Computed values

Formula  Symmetry  Case  experiment  Method  Remark  Result
alpha-GeSe  #62  -  formation enthalpy = -50.3 kJ/mol (298.15 K)  r2SCAN+rVV10  -  formation enthalpy -0.2 eV/atom
Al1 Ir3 Si2  #123  -  -  AM05  -  density of states N(E) averaged over approximately E_F ± 0.2 eV 0.250 states/eV per atom
Al5 Cu2 Ru3  #10  -  -  PBEsol  -  electrical resistivity at 300 K 12 μΩ cm
Ga1 Ni1 Pd1 Ti1  #216  -  -  OFR2  -  average volume per atom 14 Å³ per atom
Be1 Cs1 F5 Mg1  #1  -  -  PBEsol  -  formation enthalpy -3.2 eV/atom
Al2 Se4 Zn1  #121  -  Al2 Se4 Zn1 (I-4): volume = 23.58 Å³/atom (diffraction)  PBEsol  -  average volume per atom 23 Å³ per atom
Br1 I1 Nb1 S2  #2  -  -  rVV10  -  wavenumber of the lowest-lying optical phonon at the Brillouin zone centre (negative if imaginary) 60.73 cm⁻¹
Ba2NiTeO6  Fm-3m  -  -  PBEsol  not the ground state  total magnetic moment per atom 0.2 μB/atom
Ni1 V5  #10  biaxially strained by +0.5% in the (001) plane  -  r²SCAN  -  maximum distance from Ni to its first-shell neighbors 3.011 Å
Ru5CoAl6  P4/mmm  -  -  PBEsol  -  formation enthalpy -0.6 eV/atom
Br6 Hf1 Rb2  #225  -  -  HSE06  -  mass density 4.262 g/cc; mean NN distance 2.881 Å; lattice parameter a 10.89 Å; mean first-shell distance at the Br site 2.604 Å
Be1 Se3 Zn2  #156  pressure: 1 GPa  Be1 Se3 Zn2 (alloy, F-43m) at ambient pressure: highest zone-centre phonon = 466 cm⁻¹ (Raman backscattering)  HISS  without LO-TO splitting  top zone-centre optical mode 545 cm⁻¹
Ga1 In1 N6 Sc4  #8  -  -  PET-OMat-S (machine-learned potential)  without LO-TO splitting  top zone-centre optical mode 658 cm⁻¹
Cs2NaHgF6  Fm-3m  at 4 GPa  -  SevenNet-l3i5 (machine-learned potential)  -  average volume per atom 17 Å³ per atom
SiP  R-3m  -1% biaxial strain in the (0001) plane  unstrained SiP (Cmc21): band gap = 1.71 eV  HSE06+D3(BJ)  -  calculated minimum direct band gap 2.818 eV
L12 Pt₃Pd  -  in the Pt₃Ag lattice  -  BEEF-vdW  -  calculated band gap 0.0 eV
Al1 Co1 Hf1 Ru1  #216  -  -  SCAN  -  formation enthalpy -0.8 eV/atom
antiferroelectric KCN  -  -  KCN (Fm-3m): static permittivity = 6.15 (298 K, at 2 MHz)  PBEsol  -  static dielectric constant ε_0 5
KCs4CuO2Se  P4/mmm  -  -  PBEsol  -  calculated band gap 0.8 eV
Fe1 S1  #129  +1% axial strain in the [100] direction  -  HSE06+D3(BJ)  -  wavenumber of the lowest-lying optical phonon at the Brillouin zone centre (negative if imaginary) 269.5 cm⁻¹
Ga1 I4 Y1  #12  -  -  LDA  -  average volume per atom 37 Å³ per atom
AgSb3O6  P2/m  -  -  DD-RSH-CAM  -  calculated band gap 2.8 eV
HfAuCuIn  F-43m  -  -  PBEsol  -  bulk modulus K 144 GPa
Au4 Ni1 Pt3  #166  -  -  MACE-MPA-0 (machine-learned potential)  -  formation enthalpy 0.1 eV/atom